DFT results

With r²SCAN, we obtain for AgIn [P4/mmm, tetragonal] (under biaxial strain of +3% in the (110) plane) a density of states within about 0.2 eV of the Fermi energy of 0.332 states/eV per atom, an average vF of 12.42 10⁵ m/s, a strain energy per atom of 9.500 meV atom⁻¹ and an average in-plane stress (tensile positive) of 2.149 GPa. Calculations on Cr2WHfN4 [P3m1, trigonal] (under biaxial strain of -1% in the (0001) plane) with SevenNet-l3i5 (machine-learned potential) yield a strain energy per atom of 2.003 meV atom⁻¹ and an average in-plane stress (tensile positive) of -3.169 GPa. Calculations on Pd4GeSi [P-6m2] (on the lattice of Ni4GeSi) with PBEsol yield a density of states within about 0.2 eV of the Fermi energy of 0.328 states/eV per atom. Calculations on fluorite TiO2 with r²SCAN yield an E_f of -3.05 eV per atom. Experiment gives TiO2 (phase not stated) a formation enthalpy of -224.6 kcal/mol, or -3.247 eV/atom. Calculations on SrSc2SnO6 [R32] with HSE06 yield a computed direct gap Eg,dir of 2.784 eV. Calculations on rock-salt GeSe [Fm-3m] (at 2 GPa) with PBE yield a volume per atom of 21.9 Å^3/atom. Experimentally, GeSe (Pnma) at ambient pressure has a volume of 22.91 Å³/atom (diffraction). With PBE, we obtain for Nb2WMo [Pmm2] (+2% biaxial strain in the (001) plane) a density of states within about 0.2 eV of the Fermi energy of 0.661 states/eV per atom, a strain energy per atom of 12.30 meV atom⁻¹ and an average in-plane stress (tensile positive) of 5.795 GPa. With HSE06@PBE, we obtain for Ga4TeSe2S [P3m1, trigonal] a computed band gap of 1.26 eV. Calculations on Al4As3Sb [Amm2, orthorhombic] with PBEsol yield a frequency of the lowest Γ-point optical mode (negative values denote imaginary frequencies) of 51.85 cm-1. With PET-MAD-S 1.6 (machine-learned potential), we obtain for TiMoN2 [P-3m1, trigonal] a shear modulus (VRH average) of 181.0 GPa, an E_Hill of 447.3 GPa, a C11 of 454.8 GPa, a C12 of 140.3 GPa, a C13 of 205.7 GPa and a C33 of 552.6 GPa. With PBEsol, we obtain for hexagonal close-packed Al (shear strain of +1.5% between the [1-100] and [11-20] directions) an average nearest-neighbor distance of 2.822 Å, a d_min(Al–first shell) of 2.822 Å and a distance from aluminum to the furthest atom in its first coordination sphere of 2.859 Å. With HSE06@PBE, we obtain for WMoO6 [P4mm, tetragonal] (under biaxial strain of -0.75% in the (001) plane) a computed direct gap Eg,dir of 1.782 eV. With HSE06@PBE, we obtain for BaHfS3 [P3m1, trigonal] a computed direct gap Eg,dir of 2.638 eV. Calculations on Cs2Se [P6_3/mmc, hexagonal] with r²SCAN yield a computed direct gap Eg,dir of 2.548 eV. With HSE06, we obtain for a sheet of NbSeI2 an electron affinity of 4.45 eV. Calculations on Hf3ZrO8 [Amm2, orthorhombic] (under biaxial strain of +0.8% in the (001) plane) with PBE yield a computed direct gap Eg,dir of 4.362 eV.